| Formula | Symmetry | experiment | Theory | Cell volume per atom [Å³ per atom] |
|---|---|---|---|---|
| H2Se4O9 | P-1, No. 2 | - | r2SCAN+rVV10 | 13.8 |
| LiAu2Sb | Pmmn, No. 59 | - | r2SCAN | 18.4 |
| Ni3Ga2Ge | P-6m2, No. 187 | - | r2SCAN | 13.8 |
| GeOF2 | P3_121, No. 152 | - | HSE06 | 16.3 |
| Zn2HfZrN4 | Pmc21 | - | r2SCAN | 13.4 |
| Ba3Yb2Co2N4 | Pccn, No. 56 | - | r2SCAN | 20.9 |
| KTlRe2O8 | P-1, No. 2 | - | r2SCAN | 17.6 |
| AgAuSe | Cmme | - | r2SCAN+D4 | 22.4 |
| LiHfFeAs | F-43m, No. 216 | - | r2SCAN+rVV10 | 13.0 |
| BaAg4Cd | P6/mmm, No. 191 | - | PBEsol | 23.6 |
| ThOs4Sb12 | Im-3 | - | r2SCAN | 24.0 |
| Ho2AgIn3 | P3m1, No. 156 | - | r2SCAN | 24.4 |
| Cu37Ga9Si6 | P3, No. 143 | - | r2SCAN | 12.3 |
| Tl5AgS8 | P-4, No. 81 | - | r2SCAN+rVV10 | 26.0 |
| NdRuO3 | Pnma, No. 62 | - | r2SCAN | 12.2 |
| lizardite (Mg3Si2O5(OH)4) | P31m, No. 157 | volume 9.90 Å³/atom (diffraction) | r2SCAN+rVV10 | 9.8 |
| niobyl arsenate (NbAsO5) | P-1, No. 2 | - | HSE06 | 10.5 |
| ScRu2Sb | Fm-3m, No. 225 | - | r2SCAN | 16.0 |
| Sc6S5 | C2/m | - | r2SCAN | 18.7 |
| Be2AlAsSe2 | Cmc2_1, No. 36 | - | HSE06 | 18.9 |
| TiMnB4 | P6/mmm, No. 191 | - | r2SCAN | 8.2 |
| Ti4O3NF4 | P4/mmm, No. 123 | - | r2SCAN | 10.7 |
| ordered In0.5Al0.5F2 | Pmc2_1, No. 26 | - | r2SCAN | 14.1 |
| NaCaBr3Cl2 | Pnma, No. 62 | - | r2SCAN | 31.4 |